| Compound | Symmetry | System | Theory | Result | experiment |
|---|---|---|---|---|---|
| Ru2Rh3Pt4 | C2/m | - | mBEEF | theoretical band gap 0.0 eV | - |
| Mg3Y3Pt2Al | P31m | - | r2SCAN | lattice constant a 7.609 Å; lattice constant c 3.952 Å | - |
| rhombohedral LaFeO3 | R-3c | - | MS-PBEl | formation energy -2.4 eV per atom | LaFeO3 (Pnma): formation enthalpy -1351 kJ/mol, or -2.801 eV/atom (compiled experimental thermochemistry) |
| NbMo4 | I4/m | Hf substituting for Nb, 1 in 5 | HISS | density of states within about 0.4 eV of the Fermi level 0.400 states/eV per atom | - |
| cristobalite SiO2 | P41212 | - | HSE06 | volume 15 Å³ per atom | volume 14.11 Å³/atom (10 K, diffraction) |
| NaMg2AlS4 | I-42m | Si dopant on an Al site, 1 in 8 | HSE06 | lattice constant a 5.961 Å; lattice constant c 10.28 Å; mean distance from the doped site to its 4 nearest neighbours 2.286 Å; change in volume per atom 0.311 % | - |
| L12 CrNi3 | - | - | rev-vdW-DF2 | density of states within about 0.4 eV of the Fermi level 1.211 states/eV per atom; spin polarisation near the Fermi level 65.22 %; largest spin moment on one atom 2.031 μB | - |
| RuTlF6 | R-3m | (11-20) surface plane, 3.9 Å film | r2SCAN | theoretical band gap 1.9 eV | - |